Crystal & Symmetry & Case & experimental value & Functional & Remark & Result \\
\hline
MgAs2O6 & P-31m & - & - & r2SCAN+rVV10 & - & magnetic moment 0.00 μB/atom \\
CsBC2O6 & I-42d & - & - & G0W0@r2SCAN & - & calculated smallest vertical QP gap minus fundamental QP gap (G₀W₀ without e–h interaction) 0.00 eV \\
half-Heusler LiMgBi & - & - & - & r2SCAN+rVV10 & - & bulk modulus B_0 36 GPa \\
In2S3 & P3m1 & without spin polarization & In2S3 (β, I41/amd): band gap 2.1 eV (indirect) & r2SCAN+rVV10 & - & calculated band gap 1.56 eV \\
Ba2Ru2ZnSb4 & Pm & - & - & r²SCAN & - & crystal density 6.96 g/cc; formation energy ΔE_cp relative to the most competing phases 70 meV per atom; cohesive energy 3.77 eV/atom; N(E_F) 0.21 per eV per atom \\
Tl3Co(OH)12 & R-3 & - & - & HSE & - & calculated smallest direct band-gap energy E_g,dir 2.90 eV; bandgap calculated with spin–orbit coupling (SOC) 2.85 eV \\
Cu4ZnO3 & C2 & - & - & r²SCAN & - & magnetic moment 0.00 μB/atom \\
LaCu2O4 & C2/c & - & - & a test of r2SCAN+U's magnetic order (no splitting calculated) & not an altermagnet, but too close in energy to one to be ranked & average altermagnetic splitting ⟨ΔE⟩ from HSE06 0.000 eV \\
AlGe2N3 & P-6m2 & - & - & r²SCAN & - & ΔE_f -0.29 eV/atom \\
Mg2BiI & I-42d & - & - & r2SCAN+rVV10 & - & shear modulus μ 7 GPa; Young's modulus (Y) 19 GPa \\
BiFe12O19 & Ama2 & - & - & r2SCAN+U & - & atomic volume 11.0 Å^3/atom \\
Ba2MoSnAs4 & Cm & - & - & r²SCAN & - & atomic volume 30.4 Å^3/atom \\
Ba2MnTaO6 & I4/mmm & - & - & r2SCAN+U & - & calculated band gap 1.03 eV \\
NaLiMg3S4 & P3m1 & - & - & r2SCAN+rVV10 & - & ΔE_f -1.57 eV/atom \\
BaCo2O3 & Fdd2 & - & - & r2SCANh & - & atomic volume 14.6 Å^3/atom \\
In2Ge & I-4m2 & - & - & r²SCAN & - & crystal density 6.62 g/cc; cohesive energy 2.86 eV/atom; N(E_F) 0.34 per eV per atom \\
La5Mn3N8 & Pmmm & - & - & r²SCAN & - & shear modulus μ 86 GPa; Young's modulus (Y) 216 GPa \\
Zr3O & P63/mcm & - & - & r²SCAN & - & crystal density 6.56 g/cc; formation energy ΔE_cp relative to the most competing phases 79 meV per atom; cohesive energy 6.42 eV/atom; N(E_F) 0.56 per eV per atom \\
ordered ZnTe0.6Se0.4 & I4/mmm & - & - & r2SCAN+rVV10 & - & crystal density 5.77 g/cc; formation energy ΔE_cp relative to the most competing phases 266 meV per atom; cohesive energy 2.52 eV/atom; N(E_F) 0.07 per eV per atom \\
Zr3N(11-20) & P6322 & - & - & r²SCAN & - & surface energy σ 2.12 J m-2 \\
ScNbFe2CoSi & Cmc21 & - & - & revTPSS & - & magnetic moment 0.00 μB/atom \\
Ti4Fe4Rh3Sn4 & P-43m & double counting: fixed, bands: r2scan, kelvin: 600 & - & r2SCAN+DMFT at 600 K with a fixed double counting, paramagnetic & - & charge gap of the paramagnetic DMFT solution 0.0 eV; maximum persistent local moment μ_loc (one Cartesian component, paramagnetic DMFT) 0.86 Bohr magnetons; largest single-axis instantaneous local moment from dynamical mean-field theory 1.84 Bohr magnetons \\
CaTiC & P4/nmm & - & - & r²SCAN & - & atomic volume 20.0 Å^3/atom \\
FePd2Au & P4/mmm & - & - & r²SCAN & - & crystal density 12.80 g/cc; formation energy ΔE_cp relative to the most competing phases -20 meV per atom; cohesive energy 4.23 eV/atom; N(E_F) 0.38 per eV per atom \\
Mn5BeB2(105) & I4/mcm & - & - & r²SCAN & - & surface energy σ 2.47 J m-2 \\
Co4Pd & I4/m & - & - & r2SCAN+rVV10 & - & site magnetic moment (max.) 2.02 Bohr magnetons; magnetization 1.58 T; spin polarization ratio at the Fermi energy (absolute value) 71 %; magnetic energy difference ΔE = E_other − E_FM (lowest-energy other order) 220 meV per magnetic atom \\
ZrTiMn3Si(10-11) & P63mc & - & - & r²SCAN & - & surface energy σ 2.10 J m-2 \\
WZn3As4 & P-1 & - & - & r2SCAN+rVV10 & - & crystal density 7.74 g/cc; formation energy ΔE_cp relative to the most competing phases 93 meV per atom; cohesive energy 3.29 eV/atom; N(E_F) 0.18 per eV per atom \\
AlCr2TiN4 & P3m1 & - & - & r²SCAN & the magnetic order is undecided & magnetic moment 0.07 μB/atom \\
LaCuO3 & R-3c & - & - & HSE & - & calculated smallest direct band-gap energy E_g,dir 2.34 eV; crystal density 7.27 g/cc; formation energy ΔE_cp relative to the most competing phases 72 meV per atom \\
MgO & I4/m & - & MgO (Fm-3m): formation enthalpy -600 kJ/mol, or -3.11 eV/atom (powder, tabulated experimental enthalpy) & r2SCAN+rVV10 & - & ΔE_f -2.84 eV/atom \\
MgNiFeSnSe4 & P21/m & - & - & r2SCAN+rVV10 & - & crystal density 5.38 g/cc; formation energy ΔE_cp relative to the most competing phases 64 meV per atom; cohesive energy 3.85 eV/atom; N(E_F) 0.29 per eV per atom \\